Computed values

formula  symmetry  case  measured  theory  remark  result
Ga2CuIr2FeTi2  P-4m2, no. 115  -  -  r²SCAN  -  volume 13.8 Å³ per atom
Pt5Ge  C2/m  -  -  MS-PBEl  doubtful: it includes the strain energy of another functional's geometry  formation energy -0.20 eV per atom
Hg3La3Sb4  I-43d, no. 220  -  -  PET-OMat-S (machine-learned potential)  -  longitudinal speed of sound in a polycrystal 2.874 km/s; transverse speed of sound in a polycrystal 1.146 km/s; elastic Debye temperature 125.4 K
MoS2  R-3m, no. 166  -  -  r²SCAN  -  density of states within about 0.2 eV of the Fermi level 0.451 states/eV per atom; mean Fermi velocity 3.560 10⁵ m/s
DyLi2Pb  Fm-3m  on the lattice of DyPd2Pb  -  PBEsol  -  bulk modulus 45 GPa
Cu7Nb  Fm-3m, no. 225  -0.8% biaxial strain in the (001) plane  -  PBEsol  -  volume 12.4 Å³ per atom
Ba2BiI  P4/mmm  -  -  PBEsol  -  density of states within about 0.2 eV of the Fermi level 0.213 states/eV per atom; mean Fermi velocity 3.373 10⁵ m/s; shear modulus (Hill average) 13.38 GPa; Young's modulus (Hill average) 34.28 GPa; elastic constant C11 39.19 GPa; elastic constant C12 27.48 GPa
TaFeLaBaO6  I-4, no. 82  -  -  r2SCAN-L  doubtful: the run may have ended in a false, metastable or unconverged electronic or spin state  density of states within about 0.2 eV of the Fermi level 0.415 states/eV per atom; largest spin moment on one atom 3.594 μB
In2PdY6  P-62m, no. 189  -  -  MACE-MPA-0 (machine-learned potential)  -  formation energy -0.45 eV per atom
AgLa2P2O  C2/m, no. 12  -  -  rMS-RPBEl  doubtful: it includes the strain energy of another functional's geometry  formation energy -1.68 eV per atom
V2W4C3N3  P3m1  on the lattice of Nb2W4C3N3  -  PBEsol  -  elastic constant C33 659.2 GPa; elastic constant C44 169.6 GPa; Poisson's ratio (Hill average) 0.199; longitudinal speed of sound in a polycrystal 6.644 km/s; transverse speed of sound in a polycrystal 4.072 km/s; elastic Debye temperature 612.3 K
Y2Co5As2  P4/mmm  -  -  PET-OMat-S (machine-learned potential)  -  volume 15.3 Å³ per atom
NaInAs  C2/m  -0.5% biaxial strain in the (001) plane  -  BLYP  -  density of states within about 0.2 eV of the Fermi level 0.074 states/eV per atom
BeMg3S2Te2  R3m  -  -  PBEsol  -  elastic constant C13 31.90 GPa; elastic constant C33 91.58 GPa; elastic constant C44 11.69 GPa; Poisson's ratio (Hill average) 0.345; longitudinal speed of sound in a polycrystal 4.674 km/s; transverse speed of sound in a polycrystal 2.276 km/s
Co6NbTaSc4  I4/mmm, no. 139  -  -  r²SCAN  -  formation energy -0.30 eV per atom
C22H10Cl4N2  P-1, no. 2  -  volume 12.57 Å³/atom (174 K, diffraction)  r2SCAN+rVV10  -  volume 11.8 Å³ per atom